DFT results

Q: What does GGA-PBEsol give for orthorhombic S2Tl2Zn (Ibam, no. 72)?
A: The cell volume per atom is 24.9 Å3/atom.

Task: estimate the GGA-PBEsol result for cubic CoO4Ti2 (Fd-3m, no. 227) (remark: doubtful).
Answer: cell volume per atom 10.5 Å3/atom

Q: What does GGA-PBEsol give for monoclinic Au3Cu3Pt2 (P2/m, no. 10) (P2/m chemical order, 53% hetero-pairs)?
A: The cell volume per atom is 14.8 Å3/atom.

Task: estimate the MS0 result for Na2TaVS4 (P-6).
Answer: cell volume per atom 17.0 Å3/atom

Task: estimate the LDA result for rhombohedral AsGa2N (R3m, no. 160).
Answer: cell volume per atom 16.4 Å3/atom

Q: What does HSE06+D3 give for cubic Cl (I-43m, no. 217)?
A: The cell volume per atom is 54.5 Å3/atom.
When Cl (Cmce) is measured, the volume is 29.05 Å³/atom (diffraction).

Task: estimate the rVV10 result for triclinic CH3N3O2Se (P-1, no. 2) (4 GPa).
Answer: cell volume per atom 10.2 Å3/atom

Task: estimate the GGA-PBEsol result for cubic AuMgY2 (Fm-3m, no. 225) (-2% biaxial strain parallel to (111)).
Answer: cell volume per atom 23.3 Å3/atom

Task: estimate the LDA result for VAu3 (Pm-3m) (spins parallel).
Answer: cell volume per atom 16.3 Å3/atom

Q: What does GGA-PBEsol give for tetragonal Ag2AlBaMg (I-4m2, no. 119)?
A: The cell volume per atom is 24.1 Å3/atom.

Task: estimate the r2SCANh result for CaSiOSe2 (P212121).
Answer: cell volume per atom 22.1 Å3/atom

Q: What does HSE06+D3(BJ) give for trigonal ordered Ga0.875Al0.125Se (P3m1, no. 156)?
A: The cell volume per atom is 23.6 Å3/atom.

Q: What does GGA-PBEsol give for trigonal ordered ZnPbS0.5Se1.5 (P3m1, no. 156)?
A: The cell volume per atom is 27.9 Å3/atom.

Task: estimate the LDA result for tetragonal Cr2NiZn (P4/mmm, no. 123).
Answer: cell volume per atom 11.1 Å3/atom

Q: What does GFN1-xTB (tight binding) give for tetragonal AlCu8 (I4/mmm, no. 139)?
A: The cell volume per atom is 14.5 Å3/atom.

Task: estimate the PET-OMat-S (machine-learned potential) result for trigonal AuCu2Te6 (P-31m, no. 162).
Answer: cell volume per atom 24.8 Å3/atom